DFT-PBEsol gives tetragonal Ca2LuGeN in P4/mmm a DOS near EF (about ±0.4 eV) of 0.085 states/eV per atom, an isotropic shear modulus μ (Hill approximation) of 65.60 GPa, a Hill-averaged Young's modulus of 153.6 GPa, a second-order elastic constant C11 of 167.7 GPa, a second-order elastic constant C12 of 14.43 GPa and a second-order elastic constant C13 of 35.94 GPa. MN12-L predicts that YPt2B2C in I4/mmm has a DOS near EF (about ±0.4 eV) of 0.291 states/eV per atom. DFT-PBEsol gives monoclinic ordered Ta2In0.5Ga0.5 in C2/m a DOS near EF (about ±0.4 eV) of 0.779 states/eV per atom. MVS predicts that Cr2Ir2CoNi in P-1 (2 + 2 superlattice) has a DOS near EF (about ±0.4 eV) of 0.934 states/eV per atom. vdW-DF-C09 gives cubic ordered Zr0.5Ti0.5Ir3 in Fm-3m (1 + 1 superlattice) a DOS near EF (about ±0.4 eV) of 0.751 states/eV per atom. PBEsol+SOC gives Co2FeAl in Fm-3m a DOS near EF (about ±0.4 eV) of 0.488 states/eV per atom, a maximum spin magnetic moment on a single atom of 2.692 Bohr magnetons and a magnitude of the largest atomic orbital magnetic moment of 0.050 Bohr magnetons. Experimentally, CoFe0.5Al0.5 (Pm-3m) has an ordered moment of 2.68 μB (film, 10 nm, for Fe, 300 K, XMCD sum rules). DFT-r2SCAN predicts that orthorhombic Sc6AsPS4 in Pmmn (2 + 2 superlattice) has a DOS near EF (about ±0.4 eV) of 0.432 states/eV per atom. rSCAN gives rhombohedral ordered Hf1.5Zr1.5N in R32 (1 + 1 superlattice) a DOS near EF (about ±0.4 eV) of 0.674 states/eV per atom. rSCAN gives trigonal In8BiSb in P-3m1 (1 + 1 superlattice) (remark: doubtful: differences from other cells or methods may come from unequal k-meshes, smearings or other settings) a DOS near EF (about ±0.4 eV) of 0.465 states/eV per atom. DFT-r2SCAN gives rhombohedral CdHgSeS in R3m (1 + 1 superlattice) a DOS near EF (about ±0.4 eV) of 0.362 states/eV per atom. DFT-HSE06 predicts that MnRhCoGa in F-43m has a DOS near EF (about ±0.4 eV) of 0.379 states/eV per atom, a degree of spin polarisation around EF of -39.32 % and a maximum spin magnetic moment on a single atom of 3.874 Bohr magnetons. DFT-PBEsol gives orthorhombic AgIn in Pnma a DOS near EF (about ±0.4 eV) of 0.312 states/eV per atom. HISS gives TiNb2Cd in P42/mmc a DOS near EF (about ±0.4 eV) of 0.870 states/eV per atom. v2-sregTM predicts that orthorhombic Ti2AgAu in Pmm2 (3 + 3 superlattice) has a DOS near EF (about ±0.4 eV) of 0.883 states/eV per atom, a degree of spin polarisation around EF of 18.33 % and a maximum spin magnetic moment on a single atom of 0.840 Bohr magnetons. mBEEF gives tetragonal TaRhCu in I4mm a DOS near EF (about ±0.4 eV) of 0.661 states/eV per atom. N12-SX gives tetragonal NiPtSi in P4/nmm a DOS near EF (about ±0.4 eV) of 0.088 states/eV per atom.